Calculated properties

BaVS2O8 (space group R-3), Cr substituting for V, 1 in 4 by r2SCAN+rVV10 -> substitution energy E$_{sub}$ 1.3 eV
TaNbCo (space group Fmmm) by HSE12 -> DOS near E$_{F}$ (about ±0.2 eV) 0.523 states/eV per atom
NiTi (space group Pnma), (001) surface, 10.1 Å thin film by r2SCAN+rVV10 -> DOS near E$_{F}$ (about ±0.2 eV) 0.986 states/eV per atom
Ag$_{2}$Cr$_{3}$TaS$_{8}$ (space group R-3m) by PBEsol+DMFT -> largest paramagnetic-state d-shell local moment at long times 3.135 μ_B, maximum equal-time d-shell moment 3.344 μ_B
zirconium trisulphide (ZrS$_{3}$) (space group P2$_{1}$/m), Zr-site Te, site fraction 1/8 by r2SCAN0 -> theoretical largest energy gap near the Fermi level 2.784 eV, theoretical energy of the lowest unoccupied state relative to the highest occupied state 2.784 eV; vs experimental value: undoped ZrS3 (P21/m): band gap 2.0 eV (roughly, at an unstated temperature)
indium monophosphide (InP), (100) surface slab, approximately 14 Å thick, with As on the outermost P sites by r²SCAN -> E$_{vac}$ − E$_{CBM}$ 3.9 eV
BaMg$_{2}$Zn$_{2}$Ge$_{2}$ (space group R-3m), (11-20) surface, 8.9 Å thin film by r²SCAN (remark: doubtful) -> DOS near E$_{F}$ (about ±0.2 eV) 0.360 states/eV per atom
MoCuAl$_{10}$ (space group P-1), neutral vacant Al site (next to 9 Al and 3 Cu), 36-atom supercell, elemental reference states by vdW-DF2 (remark: doubtful: it includes the strain energy of another functional's geometry) -> formation enthalpy -0.4 eV